{"formula": "tetragonal CMoN2Ti2", "sg": "I4mm", "xc": "DFT-PBEsol", "bulk resistivity × MFP, basal plane [10⁻¹⁶ Ω m²]": 5.595, "ρ0 × λ (∥ c) [10⁻¹⁶ Ω m²]": 28.21, "polycrystalline Poisson's ratio ν (Hill average)": 0.275, "polycrystalline longitudinal sound velocity [km/s]": 8.841, "transverse wave speed cT in a polycrystalline solid [km/s]": 4.929, "Debye temperature from elastic constants [K]": 766.9}
{"formula": "HfWC2", "sg": "P-3m1", "xc": "DFT (LDA)", "remark": "doubtful: it includes the strain energy of another functional's geometry", "formation energy [eV atom⁻¹]": -0.18}
{"formula": "cubic CdY", "sg": "Pm-3m", "xc": "DFT-PBEsol", "elastic stiffness coefficient c44 [GPa]": 46.32, "polycrystalline Poisson's ratio ν (Hill average)": 0.303, "polycrystalline longitudinal sound velocity [km/s]": 3.934, "transverse wave speed cT in a polycrystalline solid [km/s]": 2.092, "Debye temperature from elastic constants [K]": 237.6}
{"formula": "diamond-cubic Ge", "case": "at 1 GPa", "xc": "SCAN", "mean atomic volume [Å³/atom]": 22.4, "measured": "Ge (Fd-3m) at ambient pressure: volume 22.64 Å³/atom (298 K, diffraction)"}
{"formula": "B1 BaS", "case": "+0.8% biaxial strain in the (001) plane", "xc": "DFT-PBEsol", "mean atomic volume [Å³/atom]": 32.4, "measured": "unstrained BaS (Fm-3m): volume 32.58 Å³/atom (diffraction)"}
{"formula": "cubic NaPZn", "sg": "F-43m", "xc": "DFT-PBEsol", "B0 [GPa]": 55}
{"formula": "cubic HfMo2", "sg": "Fd-3m", "xc": "DFT-PBEsol", "DOS within ~0.2 eV of EF [states/eV per atom]": 0.523, "Voigt–Reuss–Hill shear modulus [GPa]": 69.48, "isotropic Young's modulus in the Voigt–Reuss–Hill (VRH) scheme [GPa]": 187.9, "elastic stiffness coefficient c11 [GPa]": 292.6, "elastic stiffness coefficient c12 [GPa]": 172.0, "elastic stiffness coefficient c44 [GPa]": 76.35}
{"formula": "AlB2-type NbB2", "sg": "P6/mmm", "case": "-2% uniaxial strain along [11-20]", "xc": "PET-MAD-S 1.6 (machine-learned potential)", "minimum optical phonon frequency ω_min at the Γ point (imaginary modes negative) [1/cm]": 402.7}
{"formula": "hexagonal graphite (C)", "xc": "DFT (LDA)", "mean atomic volume [Å³/atom]": 8.4, "measured": "volume 8.82 Å³/atom (diffraction)"}
{"formula": "rhombohedral Si2Y", "sg": "R-3m", "xc": "PET-OMAD-S (machine-learned potential)", "mean atomic volume [Å³/atom]": 20.3, "measured": "Si2Y (P6/mmm): volume 17.53 Å³/atom (diffraction)"}
{"formula": "CsCl-type MoTa", "xc": "DFT-r2SCAN", "DOS within ~0.2 eV of EF [states/eV per atom]": 0.619, "average electron speed at the Fermi level [10⁵ m/s]": 7.591}
{"formula": "rhombohedral BInPSb", "sg": "R3m", "case": "+1.5% biaxial strain in the (0001) plane", "xc": "r2SCAN+rVV10", "mean atomic volume [Å³/atom]": 22.3}
{"formula": "C15 Laves phase BaRh2", "xc": "DFT-PBE", "formation energy [eV atom⁻¹]": -0.09}
{"formula": "rhombohedral AlBN4Sc2", "sg": "R3m", "xc": "DFT-PBEsol", "mean atomic volume [Å³/atom]": 9.0}
{"formula": "trigonal AlGaN2", "sg": "P3m1", "xc": "revPBE", "computed smallest direct gap [eV]": 2.515}
{"formula": "tetragonal As2Cd", "sg": "I4_122", "case": "-2.4% biaxial strain in the (001) plane", "xc": "DFT-PBEsol", "E_strained − E_unstrained [meV per atom]": 5.691, "mean in-plane stress (negative in compression) [GPa]": -1.396}
{"formula": "sphalerite (SZn)", "case": "+1% biaxial strain in the (001) plane", "xc": "Stillinger-Weber (force field)", "E_strained − E_unstrained [meV per atom]": 1.011, "mean in-plane stress (negative in compression) [GPa]": 0.811}
{"formula": "cubic SrF2", "sg": "Fm-3m", "xc": "DFT-PBEsol", "remark": "without LO-TO splitting", "top zone-centre optical mode [1/cm]": 283, "measured": "highest zone-centre phonon 383 cm⁻¹ (fluorite, 300 K)"}
{"formula": "ZB AsGa", "case": "at 2 GPa", "xc": "PET-OMat-S+D3(BJ) (machine-learned potential)", "κl,avg (300 K) [W/(m·K)]": 36.68, "orientation-averaged phonon thermal conductivity at 300 K for isotopically pure material [W/(m·K)]": 37.51, "measured": "AsGa (zincblende, F-43m) at ambient pressure: thermal conductivity 0.45 W/(cm K) (300 K)"}
{"formula": "trigonal CHfW", "sg": "P3m1", "xc": "DFT-r2SCAN", "DOS within ~0.2 eV of EF [states/eV per atom]": 0.242, "average electron speed at the Fermi level [10⁵ m/s]": 2.391, "Voigt–Reuss–Hill shear modulus [GPa]": 129.3, "isotropic Young's modulus in the Voigt–Reuss–Hill (VRH) scheme [GPa]": 330.7, "elastic stiffness coefficient c11 [GPa]": 437.6, "elastic stiffness coefficient c12 [GPa]": 163.9}
{"formula": "LaCdGe", "sg": "P63mc", "xc": "DFT-PBEsol", "minimum optical phonon frequency ω_min at the Γ point (imaginary modes negative) [1/cm]": 18.89}
{"formula": "rock-salt CaS", "case": "+1.5% biaxial strain in the (001) plane", "xc": "PBE0", "computed band-gap energy [eV]": 4.32, "measured": "unstrained CaS (Fm-3m): band gap 4.4 eV (indirect)"}
{"formula": "tetragonal Cd2HgSSe2", "sg": "I-4m2", "xc": "HSE06@PBE", "computed smallest direct gap [eV]": 0.929}
{"formula": "rhombohedral KLaTe2", "sg": "R-3m", "xc": "rSCAN", "mean atomic volume [Å³/atom]": 39.3, "measured": "volume 38.36 Å³/atom (diffraction)"}
{"formula": "hexagonal MoP3TaW", "sg": "P-6", "xc": "DFT-PBE", "mean atomic volume [Å³/atom]": 15.0}
{"formula": "chalcopyrite LiInTe2", "sg": "I-42d", "xc": "PET-OMAD-S (machine-learned potential)", "elastic stiffness coefficient c44 [GPa]": 16.10, "highest Γ-point phonon frequency of the simulation cell [1/cm]": 330.9, "polycrystalline Poisson's ratio ν (Hill average)": 0.305, "polycrystalline longitudinal sound velocity [km/s]": 2.979, "transverse wave speed cT in a polycrystalline solid [km/s]": 1.577, "Debye temperature from elastic constants [K]": 164.6}
{"formula": "In2Cu", "sg": "P-3m1", "xc": "DFT-PBEsol", "remark": "without LO-TO splitting", "top zone-centre optical mode [1/cm]": 179}
{"formula": "rhombohedral BiKS2", "sg": "R-3m", "xc": "DFT (LDA)", "mean atomic volume [Å³/atom]": 25.5, "measured": "volume 27.18 Å³/atom (293 K, diffraction)"}
{"formula": "tetragonal NbRu2Ti", "sg": "P4/mmm", "xc": "DFT-r2SCAN", "DOS within ~0.2 eV of EF [states/eV per atom]": 0.692, "average electron speed at the Fermi level [10⁵ m/s]": 3.389}
{"formula": "L10 AuPd", "xc": "DFT (LDA)", "mean atomic volume [Å³/atom]": 15.3}
{"formula": "fluorite-type CoSi2", "xc": "GFN1-xTB (tight binding)", "minimum optical phonon frequency ω_min at the Γ point (imaginary modes negative) [1/cm]": 309.0}
{"formula": "tetragonal HgNa2O2", "sg": "I4/mmm", "case": "-4.5% biaxial strain in the (001) plane, other dimensions held", "xc": "DFT-PBEsol", "average electron effective mass [mₑ]": 0.56}